First-principles data

formula; space group; system; method; result; measured
Al2BaO7Sb2; R32; ε_[11-20] = -2.4%, uniaxial; PBEsol; calculated smallest direct gap 3.400 eV; -
HfS2Se4Zr2; P3m1; biaxial ε_∥ = -1.5%, (0001) plane; PBE0; calculated smallest direct gap 2.261 eV; -
strontium cadmium oxide Sr2CdO3; Immm; with the lattice vectors of Ca2CdO3; TASK; calculated smallest direct gap 1.547 eV; -
BaMgOPo; P6_3mc; biaxial ε_∥ = +2%, (0001) plane; r²SCAN; calculated smallest direct gap 2.442 eV; -
ilmenite-type LiNbO3; R-3; biaxial ε_∥ = +1%, (11-20) plane; M06-SX; calculated smallest direct gap 6.216 eV; unstrained LiNbO3 (R3c): smallest direct gap = 3.8 eV (single crystal, optical absorption)
calcium tin telluride Ca3SnTe4; I-42m; -; LDA; calculated smallest direct gap 1.507 eV; -
Al8As3P4Sb; P3m1; ε_[11-20] = -0.75%, uniaxial; HSE06; "calculated smallest direct gap 1.155 eV; energy relative to the unstrained cell 0.489 meV/atom; uniaxial stress, positive in tension -0.922 GPa"; -
TiS2; P63mc; +2.4% biaxial strain in the (0001) plane, other dimensions held; HSE06+D3(BJ); "calculated smallest direct gap 1.121 eV; energy relative to the unstrained cell 13.37 meV/atom; mean in-plane stress, positive in tension 4.510 GPa"; -
ordered Sc0.75Ga0.25N; I4/mmm; pressure: 10 GPa; HSE06; calculated smallest direct gap 1.564 eV; -
lithium zinc nitride LiZnN; F-43m; ε_[111] = +1%, uniaxial; GW (G0W0@PBEsol); calculated smallest direct gap 1.435 eV; unstrained LiZnN (F-43m): band gap = 1.98 eV (photoacoustic spectroscopy)
ZnCN2; R-3m; -0.8% biaxial strain in the (11-20) plane; PBEsol+U; calculated smallest direct gap 3.679 eV; -
cesium rubidium cadmium phosphide CsRbCd2P2; P4mm; biaxial ε_∥ = +1.6%, (001) plane; PBEsol0+SOC; "calculated smallest direct gap 1.731 eV; energy relative to the unstrained cell 3.063 meV/atom; mean in-plane stress, positive in tension 1.068 GPa"; -